Simulation summary

When Ag2HgSiTe4 [I-42m] is calculated with TASK, the calculated band-gap energy is 0.53 eV.
When unstrained Cu2ZnSnSe4 (I-4) is measured, the highest zone-centre phonon is 236 cm⁻¹ (powder, Raman). We ran vdW-DF2 on kesterite Cu2ZnSnSe4 [I-4] (+4.5% shear strain between [110] and [001]) (remark: without LO-TO splitting) and found that its highest phonon wavenumber at q = 0 (without LO–TO splitting) is 190 cm⁻¹.
We ran r2SCAN meta-GGA on thortveitite-type scandium pyrogermanate ((100) plane strained biaxially by -3%) and found that its calculated direct gap E_g,dir is 5.144 eV.
When HfTaN2 [P6_3/mmc, no. 194] is calculated with optPBE-vdW, the E_form is -1.44 eV per atom.
When SrAuCuGe2 [I-4m2, no. 119] is calculated with GGA-PBEsol, the density of states N(E) averaged over approximately E_F ± 0.2 eV is 0.314 states/eV per atom.
When ZrCu2Ni2Ga [Imm2, no. 44] ((001) plane strained biaxially by -1%) is calculated with PET-OMat-S (machine-learned potential), the cell volume per atom is 13.4 Å3/atom.
We ran HSEsol on CaRhNiSi2 [I-4m2, no. 119] (+1.2% uniaxial strain parallel to [110]) and found that its calculated band-gap energy is 0.00 eV.
Experimentally, unstrained CoFe (Pm-3m) has a saturation moment per atom of 2.5 μB (0 K). When alpha′-CoFe ((111) plane strained biaxially by -3%) is calculated with r2SCAN+SOC, the magnetic moment is 2.38 μB per atom.
When Ni3In [P63/mmc] (+4.5% biaxial strain in the (11-20) plane, other dimensions held) is calculated with HISS, the magnetic moment is 0.66 μB per atom.
We ran r2SCAN50 on zinc hexafluorotitanate (ZnTiF6) [Fm-3m, no. 225] and found that its calculated direct gap E_g,dir is 10.95 eV.
When SrCaPtCu [F-43m, no. 216] (at the lattice parameters of SrCaPtAu) is calculated with GGA-PBEsol (remark: without LO-TO splitting), the highest phonon wavenumber at q = 0 (without LO–TO splitting) is 176 cm⁻¹.
When AgNi3Al4 [Cmmm] is calculated with HSE06 hybrid DFT, the cell volume per atom is 12.8 Å3/atom.
When cadmium orthogermanate (Cd2GeO4) [C2/m, no. 12] is calculated with SevenNet-l3i5+D3(BJ) (machine-learned potential) (remark: without LO-TO splitting), the highest phonon wavenumber at q = 0 (without LO–TO splitting) is 647 cm⁻¹.
We ran GGA-PBEsol on TaGe [Cmcm, no. 63] and found that its cell volume per atom is 16.4 Å3/atom.
We ran r2SCAN+rVV10 on ZrTiAu8 [P4/m] and found that its E_form is -0.38 eV per atom.
When CsAgF6 [R-3m, no. 166] (pressurized to 1.5 GPa) is calculated with GGA-PBEsol, the ε_s is 4.7.
When MoIr5 [Cmmm, no. 65] is calculated with HSE12s (remark: without LO-TO splitting), the highest phonon wavenumber at q = 0 (without LO–TO splitting) is 242 cm⁻¹.
When Si2S3O [C2, no. 5] is calculated with PET-OMAD-S (machine-learned potential), the VRH shear modulus G is 22.37 GPa, the Young's modulus E in the Hill approximation is 53.01 GPa, the ω_max(Γ) of the simulation cell is 941.5 cm⁻¹, the enthalpy of mixing ΔH_mix from the I-42d end members SiS2 and SiO2 is 60.18 meV per atom, the Poisson's ratio (Voigt–Reuss–Hill average) is 0.185 and the longitudinal acoustic velocity (polycrystalline average) is 5.027 km/s.
We ran PET-OMat-S (machine-learned potential) on LiZrIrGe [F-43m] and found that its VRH shear modulus G is 67.80 GPa, its Young's modulus E in the Hill approximation is 176.3 GPa, its c11 is 202.4 GPa, its c12 is 119.5 GPa, its c44 is 94.34 GPa and its Poisson's ratio (Voigt–Reuss–Hill average) is 0.300.
When Na2Ag3F4Br [Cm, no. 8] is calculated with HSE06 hybrid DFT, the calculated band-gap energy is 2.48 eV.
When Ni3Ge [P6_3/mmc, no. 194] (under uniaxial strain of +2.4% in the [1-100] direction, other dimensions fixed) is calculated with r2SCAN+rVV10, the calculated band-gap energy is 0.00 eV.
When Cd3ZnSe3Te [Cm, no. 8] (-0.75% uniaxial strain parallel to [100]) is calculated with Stillinger-Weber (force field), the cell volume per atom is 27.7 Å3/atom.
As measured, unstrained LaH2 (Fm-3m) has a volume of 15.09 Å³/atom (diffraction). When cubic lanthanum dihydride ((110) plane strained biaxially by +3%) is calculated with HSE06 hybrid DFT, the cell volume per atom is 15.7 Å3/atom.
We ran HSE06 hybrid DFT on NaLiBe2Sb2 [P-3m1] (+2.4% uniaxial strain along [11-20]) and found that its calculated direct gap E_g,dir is 2.030 eV, its strain energy E_s is 4.025 meV per atom and its tension-positive uniaxial stress is 2.607 GPa.
When CaB2TiO6 [R-3c, no. 167] (at the lattice parameters of CaB2HfO6) is calculated with r2SCAN meta-GGA, the lowest q = 0 optical phonon frequency ν_opt (minus sign if imaginary) is 52.65 cm⁻¹.
We ran r2SCAN meta-GGA on MgLa3O [Pm-3m] and found that its EPC constant λ is 0.444 and its conduction-electron mean free path at 300 K is 5.322 nm.
We ran HSE06 hybrid DFT on FeGa2Se4 [P-42m, no. 111] (remark: not the ground state) and found that its cell volume per atom is 24.7 Å3/atom.
When OsRuP4 [P2/m] is calculated with evGW@r2SCAN, the calculated direct gap E_g,dir is 1.260 eV.
When LiSr2AgAs2 [P-6m2] is calculated with MACE-MPA-0 (machine-learned potential), the E_form is -0.91 eV per atom.
When AgSb3O6 [P2/m] is calculated with HSE06 hybrid DFT, the E_form is -0.89 eV per atom.
We ran DFT-LDA on In3AlAs3P [R3m] and found that its calculated direct gap E_g,dir is 0.166 eV.
We ran PET-OMAD-S (machine-learned potential) on Ti3Pt [Pm-3n, no. 223] (remark: without LO-TO splitting) and found that its highest phonon wavenumber at q = 0 (without LO–TO splitting) is 311 cm⁻¹.